{"formula": "Sr2PbTiO6", "sg": "P4mm", "xc": "GGA-PBE", "hole effective mass (harmonic mean over directions) [m_0]": 1.571, "total energy with respect to the P4/mmm structure [meV/atom]": -25.88}
{"formula": "GaTe", "sg": "R3m", "case": "on the lattice of GaSe", "xc": "PET-MAD-S 1.6+D3(BJ) (machine-learned potential)", "lowest zone-center optical phonon frequency (negative if imaginary) [1/cm]": 51.39}
{"formula": "TiGeO4", "sg": "Pmmm", "xc": "GGA-PBE", "distance from germanium to the furthest atom in its first coordination sphere [Å]": 1.992}
{"formula": "NaScBi2As2", "sg": "Pm", "case": "on the lattice of NaScBi2Sb2", "xc": "r²SCAN", "remark": "doubtful", "electronic density of states at the Fermi level N(EF) [states/eV per atom]": 0.478}
{"formula": "CsGeBrI2", "sg": "P4/mmm", "xc": "GGA-PBEsol", "ΔEf [eV per atom]": -1.11}
{"formula": "SnSb2Te4", "case": "sheet, -1.5% biaxial strain in its plane", "xc": "r²SCAN", "ionisation energy [eV]": 4.77}
{"formula": "rock-salt SnTe", "sg": "Fm-3m", "case": "+3% biaxial strain in the (001) plane", "xc": "SevenNet-0 (machine-learned potential)", "average volume per atom [A^3/atom]": 34.8, "expt.": "unstrained SnTe (Fm-3m): volume 31.55 Å³/atom (diffraction)"}
{"formula": "NiAl2", "sg": "P-3m1", "xc": "GGA-PBEsol", "product of resistivity and electron mean free path along the c direction [10⁻¹⁶ Ω m²]": 8.862}
{"formula": "CaMg2AsBi", "sg": "P3m1", "xc": "revPBE", "calculated electronic band gap [eV]": 0.68}
{"formula": "HfSi3C2Ge2", "sg": "P3m1", "xc": "r2SCAN+rVV10", "remark": "doubtful: it includes the strain energy of another functional's geometry", "ΔEf [eV per atom]": 0.08}
{"formula": "fluorite-type NiSi2", "xc": "GGA-PBEsol", "average volume per atom [A^3/atom]": 13.0, "expt.": "volume 13.17 Å³/atom (diffraction)"}
{"formula": "Al2Ge2O5", "sg": "P-3m1", "xc": "rev-vdW-DF2", "crystal density [g/cc]": 4.612, "avg. NN distance rNN [Å]": 2.068, "cell parameter a [Å]": 2.988, "average distance from the Al site to its 3 nearest neighbors [Å]": 1.841}